Simulation summary

[HSE06] Na3In3HfS8 (No. 166): calculated Eg (direct) = 2.51 eV, calculated band gap with SOC = 2.37 eV, calculated direct band gap with SOC = 2.43 eV
[r²SCAN+U] Fe2AlO4 (No. 119): calculated Eg (direct) = 0.17 eV
[r²SCAN+rVV10] CsCl4F (No. 12): calculated Eg (direct) = 2.67 eV
[HSE06] LiTcF5 (C2/c): calculated Eg (direct) = 3.67 eV
[r²SCAN+rVV10] RbAg2VBr8 (No. 2): calculated Eg (direct) = 0.15 eV
[r2SCAN] Na2LiF3 (No. 71): calculated Eg (direct) = 7.76 eV
[HSE06] distrontium divanadate (No. 12): calculated Eg (direct) = 5.08 eV, calculated band gap with SOC = 4.90 eV; vs measured: Sr2V2O7 (P-1): band gap = 2.97 eV (powder, UV-visible absorption edge)
[HSE06] NaGaTe2 (I4/mcm): calculated Eg (direct) = 1.04 eV, calculated band gap with SOC = 0.76 eV, calculated direct band gap with SOC = 1.05 eV
[HSE06] PbGa2NpBr8 (P2/m): calculated Eg (direct) = 1.38 eV
[HSE06] Rb2AgScI6 (No. 225): calculated Eg (direct) = 3.16 eV, calculated band gap with SOC = 2.87 eV, calculated direct band gap with SOC = 3.10 eV
[HSE06] RbGeBr2Cl (No. 123): calculated Eg (direct) = 0.74 eV, calculated band gap with SOC = 0.63 eV, calculated direct band gap with SOC = 0.63 eV
[r²SCAN+rVV10] RbAgBaI4 (P21/m): calculated Eg (direct) = 3.29 eV, calculated band gap with SOC = 3.12 eV
[HSE06] RbHCl (No. 14): calculated Eg (direct) = 6.65 eV, calculated band gap with SOC = 6.59 eV
[r2SCAN] BaLa4Ti4O15 (No. 165): calculated Eg (direct) = 3.12 eV; vs measured: band gap = 3.85 eV (powder, diffuse reflectance onset)
[HSE06] TlRu(SO4)2 (No. 148): calculated Eg (direct) = 2.73 eV
[GW (G0W0@r²SCAN)] tristrontium aluminate (No. 139): calculated Eg (direct) = 4.74 eV, QP weight at the VBM = 0.79, Z(CBM) = 0.84, calculated band gap with SOC = 4.54 eV, calculated direct band gap with SOC = 4.74 eV; vs measured: Sr3Al2O6 (Pa-3): band gap = 6.3 eV
[r2SCAN] RaSrLaBiO6 (No. 2): calculated Eg (direct) = 2.70 eV, calculated band gap with SOC = 2.55 eV
[HSE06] KErSnBr6 (P312) (remark: 4f levels left out): calculated Eg (direct) = 4.28 eV, calculated band gap with SOC = 4.02 eV, calculated direct band gap with SOC = 4.03 eV
[HSE06] In2RuI8 (No. 12): calculated Eg (direct) = 2.05 eV, calculated band gap with SOC = 1.96 eV, calculated direct band gap with SOC = 2.03 eV
[r2SCAN] BaTiO3 (C2/c): calculated Eg (direct) = 3.76 eV; vs measured: BaTiO3 (tetragonal, P4mm): smallest direct gap = 3.05 eV (single crystal, 298 K, from k^2 extrapolation, optical absorption edge)
[r2SCAN] Cs3EuF7 (No. 8): calculated Eg (direct) = 0.26 eV
[r²SCAN+rVV10] CsAgCu2Br4 (No. 23): calculated Eg (direct) = 2.65 eV
[HSE06] ordered Ga0.8Al0.2Sb (No. 160): calculated Eg (direct) = 0.97 eV, calculated band gap with SOC = 0.74 eV, calculated direct band gap with SOC = 0.74 eV; vs measured: Ga0.8Al0.2Sb (alloy, F-43m): band gap = 0.94 eV (300 K, cast ingot, p-type 8.6e17 to 2.8e18 cm-3, optical)
[HSE06] CuAlP2S6 (No. 146): calculated Eg (direct) = 3.37 eV, calculated band gap with SOC = 3.22 eV